Calculated properties

Within TM, Sc4ZrRh in P4/mmm is found to have a formation energy from the elements of -0.27 eV/atom.
Within DFT (LDA), RbLi2AsBr6 in R-3 (at the lattice parameters of RbLi2SbBr6) is found to have a calculated E$_g$ of 3.03 eV.
Rb2Ca2SbBi in P4mm was studied in SevenNet-0 (machine-learned potential) (remark: doubtful: it relaxed to a cell whose proportions differ from the given one's by over 8%), where its bulk modulus B equals 17 GPa.
Within r2SCAN+D3(BJ)-ATM, GePt$_2$SnTi$_2$ in #160 is found to have a calculated E$_g$ of 0.99 eV.
Within HISS+SOC, Nb$_2$Pt in #140 (-1.6% biaxial strain parallel to (001)) is found to have an average volume per atom of 17.0 Å³ per atom.
Within PET-MAD-S 1.6 (machine-learned potential), 2H-SiC in P63mc is found to have an average volume per atom of 10.4 Å³ per atom. As measured, it has a volume of 10.34 Å³/atom (diffraction).
Within DFT (r2SCAN), AgCaSn$_3$ in #107 is found to have a D(E) averaged from about 0.2 eV below to about 0.2 eV above E$_F$ of 0.295 states/eV per atom, an elastic constant C$_{11}$ of 43.38 GPa, an elastic constant C$_{12}$ of 58.39 GPa, an elastic constant C$_{13}$ of 45.16 GPa, an elastic constant C$_{33}$ of 72.21 GPa and an elastic constant C$_{44}$ of -17.62 GPa.
Within DFT (r2SCAN), Al$_7$As$_6$P in #160 is found to have a conduction-band effective mass of 0.32 mₑ.
Within DFT (LDA), CrAl2Ga2 in Fmmm is found to have a formation energy from the elements of -0.11 eV/atom.
CaMg$_3$Se$_4$ in #8 (-3.6% strain along the [010] axis, no transverse cell relaxation) was studied in HSE12s, where its calculated minimum direct energy gap equals 3.697 eV.
Within r2SCAN+D4, Cd$_7$S$_4$Se$_2$Te in #8 is found to have an orientationally averaged effective hole mass (harmonic average) of 0.384 mₑ.
Within AM05, BaMgN$_2$Rh$_2$ in #123 is found to have a calculated E$_g$ of 0.00 eV.